## rocksalt TaC [Fm-3m]
r2SCAN+rVV10 results
atomic volume: 11.1 Å³ per atom
lab value: volume = 11.04 Å³/atom (diffraction)

## PtS(101) (P42/mmc)/CdS(110) (F-43m)
r2SCAN+rVV10 results
ideal work of separation (W_sep): 0.847 J m⁻²
minimum interfacial distance: 2.16 Å
interface dipole: 0.358 eV

## SrAu2 [P6/mmm]
r²SCAN results
density: 10.47 g/cc
E_compound − E_competing phases: -54 meV/atom
energy of cohesion: 3.67 eV atom⁻¹
electronic DOS g(EF): 0.29 per eV per atom

## Pm-3m LaPd3(100) on P42/mnm MoO2(100)
r2SCAN+rVV10 results
ideal work of separation (W_sep): 1.64 J m⁻²
minimum interfacial distance: 2.29 Å
contact potential: -3.15 eV

## Bi2O2Se(101) (I4/mmm)/Ta3N5(023) (Cmcm) interface
r2SCAN+rVV10 with HSE06 band edges results
valence-band offset (film minus the substrate): 0.377 eV
conduction-band offset (film minus the substrate): -0.910 eV

## Au(110) (Fm-3m)/SrP(10-10) (P-62m)
r2SCAN+rVV10 results
minimum interfacial distance: 2.37 Å
interface dipole: 2.11 eV

## ZrS3 monolayer contacted by W(100)
r2SCAN+rVV10 results
remark: the sheet didn't stay whole
Wad (unrelaxed): 6.41 J m⁻²
interlayer spacing at the contact: 1.80 Å
contact work function: 4.22 eV
vacuum level change (sheet-covered minus bare surface): 0.400 eV

## NiTiO3(0001) (R-3)/AlSb(111)B (F-43m) interface
r2SCAN+rVV10 with HSE06 band edges results
valence-band offset (film minus the substrate): -2.62 eV
conduction-band offset (film minus the substrate): -0.00778 eV

## Hg0.25Mg0.75Se0.6875Te0.3125–In0.1875Al0.8125As0.375Sb0.625 heterointerface, coherently strained to (110)-oriented GaSb
HSE06+SOC results
valence-band offset (first layer minus the second layer): -1.00 eV
calculated bandgap of the first layer: 1.85 eV
calculated bandgap of the second layer: 1.45 eV

## I4/mmm Sr2ZnN2(001) on Pm-3m Sr3BiN(100)
r2SCAN+rVV10 results
ideal work of separation (W_sep): 0.824 J m⁻²
minimum interfacial distance: 2.48 Å
interface dipole: -0.596 eV

## GeSe(001) (Pnma)/Bi2In4S9(001) (P21/m) interface
r2SCAN+rVV10 with HSE06 band edges results
valence-band offset (film minus the substrate): 1.86 eV
conduction-band offset (film minus the substrate): 0.882 eV

## NdPdBi(110) (F-43m)/BAs(110) (F-43m) interface
r2SCAN+rVV10 with HSE06 band edges results
remark: 4f levels left out
valence-band offset (film minus the substrate): 0.763 eV
conduction-band offset (film minus the substrate): -0.778 eV

## Fd-3m Ge(100) on P42/mnm GeO2(100)
r2SCAN+rVV10 results
ideal work of separation (W_sep): 1.04 J m⁻²
minimum interfacial distance: 1.88 Å
interface dipole: -1.70 eV

## Si–Ge0.53125Si0.46875 heterointerface, coherently strained to (001)-oriented Si0.75Ge0.25
HSE06+SOC results
conduction-band offset (second layer minus the first layer): 0.344 eV
valence-band offset (first layer minus the second layer): -0.426 eV
calculated bandgap of the first layer: 0.961 eV
calculated bandgap of the second layer: 0.879 eV

## FeSi-type RuSi [P213], (210) surface
r²SCAN results
surface energy σ: 2.45 J m⁻²

## trigonal Ba4Te2I3 [P-3m1]
r²SCAN results
formation enthalpy: -1.97 eV atom⁻¹

## Pm-3m ZrIr3(111) on Fm-3m Mg2Sn(111)
r2SCAN+rVV10 results
remark: this method failed a lab check: work of separation
ideal work of separation (W_sep): 2.25 J m⁻²

## Bi(0001) in contact with Y2Si2O7(111) (thortveitite type)
r2SCAN+rVV10 results
metal–substrate distance: 2.58 Å

## Li2O(111) (Fm-3m)/BaNiO3(10-10) (P63/mmc)
r2SCAN+rVV10 results
ideal work of separation (W_sep): 0.627 J m⁻²
minimum interfacial distance: 1.89 Å
interface dipole: 0.687 eV

## SrIn2P2(10-10) (P63/mmc)/Ca2PI(10-14) (R-3m) interface
r2SCAN+rVV10 with HSE06 band edges results
valence-band offset (film minus the substrate): 2.10 eV
conduction-band offset (film minus the substrate): 0.775 eV

## spinel ZnIn2O4 [Fd-3m]
r²SCAN results
formation enthalpy: -1.76 eV atom⁻¹

## LaNbO4(22-1) (C2/c)/Rb2P3(111) (Fmmm)
r2SCAN+rVV10 results
ideal work of separation (W_sep): 0.583 J m⁻²
minimum interfacial distance: 2.65 Å
interface dipole: 1.22 eV

## monolayer antimonene on Cu(110)
r2SCAN+rVV10 results
Wad (unrelaxed): 1.21 J m⁻²
interlayer spacing at the contact: 2.39 Å
contact work function: 4.49 eV
vacuum level change (sheet-covered minus bare surface): -0.382 eV

## SnO(001) (P4/nmm)/BaTiO3(010) (Amm2) interface
r2SCAN+rVV10 with HSE06 band edges results
valence-band offset (film minus the substrate): 2.92 eV
conduction-band offset (film minus the substrate): -0.350 eV

## Zr0.3Ge0.7O2 on 4H-SiC
r2SCAN with hybrid band edges results
remark: a learned potential made the glass; this method failed a lab check: barrier for electrons
conduction-band offset ΔEc (insulator relative to the semiconductor): 0.520 eV

## LaSeF(10-10) (P63/mmc)/CsF(100) (Fm-3m) interface
r2SCAN+rVV10 with HSE06 band edges results
valence-band offset (film minus the substrate): 3.18 eV
conduction-band offset (film minus the substrate): -1.72 eV

## Fm-3m Xe(110) on P4/nmm LaCuOSe(100)
r2SCAN+rVV10 with HSE06 band edges results
valence-band offset (film minus the substrate): -3.88 eV
conduction-band offset (film minus the substrate): 0.461 eV

## Rh(111) in contact with Al2O3(11−20) (corundum structure)
r2SCAN+rVV10 with HSE06 band edges results
Schottky barrier Φn: 4.01 eV

## F-43m GaP(110) on Fm-3m ThO2(110), fit 4
r2SCAN+rVV10 results
ideal work of separation (W_sep): 0.620 J m⁻²
minimum interfacial distance: 1.83 Å
interface dipole: 2.09 eV

## Cmcm InI(001) on C2/c ZrMo2O8(001)
r2SCAN+rVV10 with HSE06 band edges results
valence-band offset (film minus the substrate): 3.95 eV
conduction-band offset (film minus the substrate): 1.04 eV

## cubic Fe10AlB3 [Fm-3m]
r²SCAN results
G: 83 GPa
Young modulus: 216 GPa

## RhSi on Ge(111)
r2SCAN with HSE06 band edges results
Schottky barrier Φn: 0.731 eV
Schottky barrier Φp: -0.0784 eV